First-principles data

According to DFT-r2SCAN, Ga2Al2SiO8 (Cm) (-0.75% biaxial strain in the (001) plane) has a hole effective mass mh* harmonically averaged over directions of 3.791 m_0, an E_strain of 1.568 meV per atom and a mean in-plane stress (negative in compression) of -2.971 GPa. At the PET-OMAD-S (machine-learned potential) level, orthorhombic Nb₅Ga₁₃ (Cmmm) (-1% axial strain in the [001] direction) shows a mean atomic volume of 15.6 A^3/atom. Measurements on unstrained Nb5Ga13 (Cmmm) find a volume of 15.99 Å³/atom (diffraction). According to DFT-PBE, trigonal In₂CeAs₂ (P-3m1) (with the lattice vectors of Li₂CeAs₂) has a density of states within about 0.2 eV of the Fermi energy of 1.046 states/eV per atom. According to PET-OMat-S (machine-learned potential), monoclinic ZnNiSi₂O₆ (C2/c) has a lowest Γ-point phonon frequency excluding acoustic modes (imaginary reported as negative) of 93.43 1/cm. According to PBE+U, monoclinic Zn₂CrP₂O₉ (C2) has a mean atomic volume of 13.4 A^3/atom. At the BLYP level, tetragonal NaMg₂Ta₃O₁₀ (P4/mmm) shows a calculated minimum direct band gap of 2.156 eV. At the DFT-PBEsol level, Cd2MnZnTe4 (Cm) shows a ΔHf of -0.26 eV atom⁻¹. At the DFT (LDA) level, orthorhombic ordered Hf₀.₇₅Zr₀.₂₅O₂ (Pmm2) (+0.5% axial strain in the [001] direction) shows a calculated minimum direct band gap of 4.457 eV. At the rev-vdW-DF2 level, hexagonal ordered VW₀.₅Mo₀.₅Se₄ (P-6m2) shows a mean atomic volume of 20.3 A^3/atom. At the TPSS level, NiSi (P63/mmc) (started as wurtzite) (remark: doubtful: it includes the strain energy of another functional's geometry) shows a relative energy E_rel (reference: P213 structure) of 518.6 meV per atom. At the DFT-PBE level, orthorhombic SiC (Pmm2) ((010) plane strained biaxially by +2.4%, remaining dimensions unchanged) shows a density of states within about 0.2 eV of the Fermi energy of 0.148 states/eV per atom and a mean in-plane stress (negative in compression) of 9.071 GPa. At the DFT-PBE level, tetragonal ordered Cd₀.₅Zn₀.₅Se (I-42d) shows a C33 of 65.29 GPa, a C44 of 28.17 GPa, a Hill-averaged Poisson ratio of 0.324, a polycrystalline longitudinal elastic wave velocity vl of 3.847 km s⁻¹, a transverse acoustic velocity vT in polycrystalline form of 1.962 km s⁻¹ and a Debye temperature from elastic wave velocities of 219.5 K. According to PBE+D3(BJ), CsRbPbBrI5 (Imm2) (remark: doubtful) has a density of states within about 0.2 eV of the Fermi energy of 0.340 states/eV per atom. According to DFT-PBEsol, monoclinic ordered In₀.₂₅Ga₀.₅Al₀.₂₅P (Cm) (+1% (010) biaxial strain) has a calculated minimum direct band gap of 1.145 eV. At the DFT-r2SCAN level, rhombohedral HfZr₂Nb₂N₅ (R3m) (+0.5% axial strain in the [0001] direction) shows a ⟨ε⊥⟩ of -0.162 %. According to SevenNet-0 (machine-learned potential), cubic SrSi₂ ((001) plane strained biaxially by +2.25%, remaining dimensions unchanged) has an E_strain of 7.588 meV per atom and a mean in-plane stress (negative in compression) of 2.199 GPa. According to DFT (LDA), an isolated sheet of HfSSe (in-plane strain: -1%, biaxial) has a calculated minimum direct band gap of 0.619 eV. At the revTPSS level, orthorhombic Co₂InNi (Cmmm) (with the lattice vectors of Co₂PdNi) shows a density of states within about 0.2 eV of the Fermi energy of 1.168 states/eV per atom, an average Fermi velocity of 2.359 10⁵ m/s, a near-EF spin polarization of -70.22 % and a largest local magnetic moment (spin contribution) of 1.271 μB. According to HSE06@PBE, Si2GeO6 (C2) has a calculated minimum direct band gap of 6.667 eV. At the DFT-PBEsol level, orthorhombic MgCrO₄ (Cmcm) shows a CBM effective mass of 2.62 m_0. According to AM05, LaAgAl3 (I4mm) has a density of states within about 0.2 eV of the Fermi energy of 0.269 states/eV per atom. At the MACE-MPA-0+D3(BJ) (machine-learned potential) level, rhombohedral ordered In₀.₅Ga₀.₅AlS₃ (R3) (remark: without LO-TO splitting) shows an ω_max(Γ) of 366 1/cm. At the Tersoff (force field) level, wurtzite Si₀.₅Ge₀.₅ (P6₃mc) shows a GH of 56.95 GPa, a Young's modulus (Voigt–Reuss–Hill average) of 140.0 GPa and a relative energy E_rel (reference: Pmma structure) of 1.65 meV per atom. According to DFT-PBE, BaHgPb (C2/m) (+4.5% biaxial strain in the (001) plane, other dimensions held) (remark: doubtful) has a density of states within about 0.2 eV of the Fermi energy of 0.330 states/eV per atom. According to DFT-PBE, Cu3TaAs2I2 (Cmm2) has a hole effective mass mh* harmonically averaged over directions of 0.424 m_0. According to DFT-PBEsol, monoclinic ordered In₀.₅Ga₀.₅AlO₃ (Cm) (-1.5% (010) biaxial strain) has a hole effective mass mh* harmonically averaged over directions of 3.024 m_0, an E_strain of 5.533 meV per atom and a mean in-plane stress (negative in compression) of -5.239 GPa. At the PET-MAD-S 1.6 (machine-learned potential) level, tetragonal Li₃AuBr₄ (I4/mmm) shows a B0 of 33 GPa. At the rSCAN level, rhombohedral SrAl₂TiO₆ (R32) shows a hole effective mass mh* harmonically averaged over directions of 1.334 m_0. According to DFT-PBE, SnGe3Si2N8 (Pm) has a lattice parameter a of 8.041 Å, a lattice parameter b of 3.097 Å, a length of lattice vector c of 8.139 Å, a mass per unit volume of 4.752 g/cm³, a ⟨dNN⟩ of 1.811 Å and a β (conventional cell) of 119.5 deg. According to GLLB-SC, cubic SrO (Fm-3m) (with the lattice vectors of BaO) has a CBM effective mass of 0.40 m_0. In the lab, unstrained SrO (phase not stated) shows an electron mass of 0.54 m_e (600 to 700 K, Hall mobility). According to DFT-PBEsol, Heusler MoCo₂Si has a ΔHf of -0.14 eV atom⁻¹. According to PBEsol0, orthorhombic CaF₂ (Pnnm) has a calculated minimum direct band gap of 9.697 eV. Experiment gives CaF2 (fluorite, Fm-3m) a smallest direct gap of 11.7 eV (single crystal, Γ15-Γ1 interband transition, above exciton peak, reflection spectra).